Task: estimate the PBEsol result for tetragonal CsO₂ (+2% biaxial strain parallel to (110)).
Answer: calculated bandgap energy 0.00 eV

Task: estimate the PBEsol result for InAlP₂ in P4̄m2.
Answer: calculated bandgap energy 1.50 eV
Measurements on Al0.5In0.5P (alloy, F-43m) find a smallest direct gap of 2.61 eV (film, 6e+17 carriers per cm³, p-type cladding layer in laser structure, photoreflectance).

Task: estimate the PBEsol result for Rb₂NaRhF₆ in Fm3̄m.
Answer: calculated bandgap energy 1.90 eV

Task: estimate the r2SCAN result for vacancy-ordered double perovskite Rb2TeBr6 in Fm-3m.
Answer: calculated bandgap energy 2.14 eV
As measured, Rb2TeBr6 (Fm-3m) has an optical gap of 2.0 eV (300 K, diffuse reflectance).

Task: estimate the HSE06@PBE result for zinc-blende CdSe in F-43m (-1.6% uniaxial strain along [001]).
Answer: calculated bandgap energy 1.33 eV
Experimentally, unstrained CdSe (sphalerite, F-43m) has a band gap of 1.7 eV (300 K, direct).

Task: estimate the r2SCAN result for Ti₂VCN₂ in I4mm.
Answer: calculated bandgap energy 0.00 eV

Q: What does HSE03 give for BN in F-43m (+2.4% uniaxial strain along [110], other dimensions held)?
A: The calculated bandgap energy is 5.27 eV.
Experiment gives unstrained BN (cubic, F-43m) a band gap of 6.4 eV.

Q: What does HSE06@PBE give for B3 BeSe (P = 12 GPa)?
A: The calculated bandgap energy is 3.16 eV.
Measurements on BeSe (F-43m) at ambient pressure find a band gap of 4.0 eV.

Q: What does HSE06 give for TiSiC₂ in P3m1 (under uniaxial strain of +2% in the [0001] direction, other dimensions fixed)?
A: The calculated bandgap energy is 1.75 eV.

Task: estimate the PBE result for BeSO4 in I-4 (+1% biaxial strain in the (001) plane).
Answer: calculated bandgap energy 7.03 eV

Q: What does HSEsol give for TiSi₃C₄ in P3m1?
A: The calculated bandgap energy is 1.67 eV.

Task: estimate the GW (G0W0 from PBEsol) result for antifluorite K₂Te (-2% biaxial strain parallel to (001)).
Answer: calculated bandgap energy 3.68 eV

Q: What does GW (G0W0 from PBE) give for rock-salt SrS (-0.75% biaxial strain parallel to (001))?
A: The calculated bandgap energy is 3.83 eV.
Experiment gives unstrained SrS (Fm-3m) a band gap of 4.32 eV (an indirect gap, at an unstated temperature).

Task: estimate the LDA result for Pb₄TeSe₃ in Pm3̄m.
Answer: calculated bandgap energy 0.00 eV

Task: estimate the GW (G0W0 from PBEsol) result for GaN.
Answer: calculated bandgap energy 3.16 eV
In the lab, GaN (P63mc) shows a band gap of 3.39 eV (300 K).

Q: What does HSE06 give for KYO₂ in R3̄m (with the lattice vectors of KLaO₂)?
A: The calculated bandgap energy is 4.69 eV.